DFT results

Q: What does SevenNet-0 (machine-learned potential) give for Al2SbAs in P-4m2?
A: The mean atomic volume is 26.5 Å³/atom.

Q: What does PBE give for TiTaO$_{4}$ (titanium tantalum oxide) in #119?
A: The unit cell dimension a is 3.928 Å, the unit-cell parameter c is 9.894 Å, the crystallographic density D$_{x}$ is 6.369 g/cm^3, the mean nearest-neighbour distance is 2.007 Å, the shortest center-to-vertex distance in the O coordination polyhedron is 2.000 Å and the distance from O to its farthest first-shell neighbor is 2.097 Å.

Task: estimate the LDA result for BaNaO$_{6}$TaZr in #216.
Answer: lowest zone-center optical phonon frequency (negative if imaginary) -70.90 cm-1, average high-frequency dielectric constant 4.963, long-wavelength index of refraction (isotropic average) 2.228 and birefringence (n$_{e}$ − n$_{o}$) 0.000

Task: estimate the HSE06@PBE result for alpha-silicon nitride (-0.5% biaxial strain in the (11-20) plane).
Answer: computed min. direct gap 6.138 eV
Experimentally, unstrained Si3N4 (P31c) has an optical gap of 5.6 eV (powder, diffuse reflectance edge).

Task: estimate the PBE result for H-phase CSTi$_{2}$ (remark: doubtful: it includes the strain energy of another functional's geometry).
Answer: formation energy from the elements -1.29 eV atom⁻¹

Q: What does r2SCAN give for ordered Ga$_{0.5}$Al$_{0.5}$N in #156 (+0.75% biaxial strain in the (11-20) plane)?
A: The directionally averaged hole effective mass (harmonic mean) is 0.684 m_0, the E(ε) − E(0) is 1.715 meV/atom and the average in-plane stress (tensile positive) is 3.111 GPa.

Task: estimate the PBEsol result for Na$_{3}$V$_{6}$N$_{11}$ (sodium vanadium nitride) in #100 (at 5 GPa).
Answer: directionally averaged hole effective mass (harmonic mean) 1.493 m_0

Q: What does PET-MAD-S 1.6 (machine-learned potential) give for hcp palladium?
A: The second-order elastic constant C$_{44}$ is 34.91 GPa, the Poisson's ratio (Voigt–Reuss–Hill average) is 0.395, the longitudinal sound velocity v$_{l}$ (polycrystalline) is 4.327 km s⁻¹, the isotropic aggregate V$_{S}$ is 1.805 km s⁻¹ and the Debye temperature from elastic constants is 246.4 K.
In the lab, Pd (fcc, Fm-3m) shows a Poisson's ratio of 0.39, a longitudinal speed of sound of 4540 m/s (293 K) and a transverse speed of sound of 1900 m/s. In the lab, Pd (phase not stated) shows a Debye temperature of 275 K (calorimetric, at T about half the Debye temperature).